DFT results

CuP2O6 in C2/c; r2SCAN+U+rVV10; volume 11.6 Å³/atom; vs observed: volume 11.86 Å³/atom (diffraction)
monoclinic ZrHfInLiS6 in No. 15, Cu interstitial defect (Cu_i); r2SCAN+rVV10; volume that one added Cu atom takes up -2.3 Å³
DyOF in P4/nmm; r²SCAN; volume 13.2 Å³/atom
MgTaIrZn in F-43m; r²SCAN; energy of formation -0.38 eV/atom
DyCoSn in Pnma; r²SCAN; energy of the cheapest swap of two unlike atoms 1.52 eV
Be2Ga5P5Se2 in Pmn21; HSE; energy of formation -0.62 eV/atom
orthorhombic Pb3O4(110) surface in No. 55; r²SCAN; semilocal electron affinity 3.90 eV; semilocal ionisation energy 5.41 eV
hexagonal SnCa3O(11-21) surface in No. 194; r²SCAN; ionization energy 2.56 eV
tetragonal PbW6Ta13 in No. 123; r2SCAN+rVV10; bulk modulus 227 GPa
orthorhombic Pd6Lu7 in No. 25; r2SCAN+rVV10; energy of formation -0.82 eV/atom
Co5Pt4Ge in P4/m; r²SCAN; energy of formation -0.11 eV/atom
triclinic GdSb17As6TeS35 in No. 1; r2SCAN+rVV10; energy of formation -0.34 eV/atom